* Bi3 La1 O6 (C2): r2SCAN+rVV10 theoretical smallest valence-to-conduction band separation at the same k-point 2.45 eV
* Br3 Rb1 Sr1 (Cmcm): HSE06 theoretical smallest valence-to-conduction band separation at the same k-point 5.59 eV
* silver titanate (Cmc21): r2SCAN theoretical smallest valence-to-conduction band separation at the same k-point 1.42 eV
* rubidium niobate (R-3): HSE06 theoretical smallest valence-to-conduction band separation at the same k-point 5.49 eV
* rhombohedral bismuth ferrite (R3c): HSE06 theoretical smallest valence-to-conduction band separation at the same k-point 3.57 eV, crystallographic density Dx 8.27 g cm⁻³, energy above the convex hull of competing phases 25 meV per atom [lab value: density = 8.4 g/cm³]
* Ag1 As1 O6 Te1 (P-31c): HSE06 theoretical smallest valence-to-conduction band separation at the same k-point 2.13 eV, theoretical Eg (with SOC) 2.08 eV
* AuGeAs (Cc), no spin: r2SCAN+rVV10 theoretical smallest valence-to-conduction band separation at the same k-point 0.40 eV
* O10 Y6 (C2/m): r2SCAN theoretical smallest valence-to-conduction band separation at the same k-point 3.68 eV
* boron arsenate (Cc): HSE06 theoretical smallest valence-to-conduction band separation at the same k-point 6.92 eV
* As1 P1 Sr3 (R3c): HSE06 theoretical smallest valence-to-conduction band separation at the same k-point 1.58 eV
* Ra6Bi2O11 (I-4): HSE06 theoretical smallest valence-to-conduction band separation at the same k-point 2.29 eV
* O6 S1 Sr3 (P-1): r2SCAN theoretical smallest valence-to-conduction band separation at the same k-point 3.68 eV
* Fe2 Te4 Zn1 (I-4): HSE06 theoretical smallest valence-to-conduction band separation at the same k-point 1.29 eV, theoretical Eg (with SOC) 1.06 eV
* Cs2PtF6 (P-3m1): HSE06 theoretical smallest valence-to-conduction band separation at the same k-point 4.98 eV
* Ge1 Na1 O6 Ru1 Sr1 (P4/nmm): HSE06 theoretical smallest valence-to-conduction band separation at the same k-point 2.01 eV
* Cd3 Te4 Tl2 (Pm), nonmagnetic calculation: r2SCAN+rVV10 theoretical smallest valence-to-conduction band separation at the same k-point 1.33 eV
* Bi2 Hf1 Ni1 O6 (Pc): r2SCAN+U+rVV10 theoretical smallest valence-to-conduction band separation at the same k-point 3.19 eV
* ordered W0.5Mo0.5S2 (Pmm2): HSE06 theoretical smallest valence-to-conduction band separation at the same k-point 2.20 eV, theoretical Eg (with SOC) 1.76 eV [lab value: W0.5Mo0.5S2 (alloy, P63/mmc): smallest direct gap = 1.85 eV (photoluminescence), band gap = 1.4 eV (photoluminescence at ambient conditions)]
* Bi2CuInO6 (Pbca): HSE06+D3 theoretical smallest valence-to-conduction band separation at the same k-point 1.61 eV, crystallographic density Dx 8.66 g cm⁻³
* Tl2WO6 (P321): B3LYP theoretical smallest valence-to-conduction band separation at the same k-point 2.56 eV, theoretical Eg (with SOC) 2.57 eV, crystallographic density Dx 9.31 g cm⁻³, energy above the convex hull of competing phases 93 meV per atom
* N1 Se4 Sr1 V3 (C2/m): r2SCAN theoretical smallest valence-to-conduction band separation at the same k-point 0.42 eV
* RhNbO4 (P-421m): HSEsol theoretical smallest valence-to-conduction band separation at the same k-point 2.87 eV, theoretical Eg (with SOC) 2.72 eV, crystallographic density Dx 6.65 g cm⁻³, energy above the convex hull of competing phases -42 meV per atom
* ZrVSbO7 (P42/mmc): r2SCAN+rVV10 theoretical smallest valence-to-conduction band separation at the same k-point 0.71 eV
* Fe1 Ge1 S2 (Pnma): r2SCAN+rVV10 theoretical smallest valence-to-conduction band separation at the same k-point 0.35 eV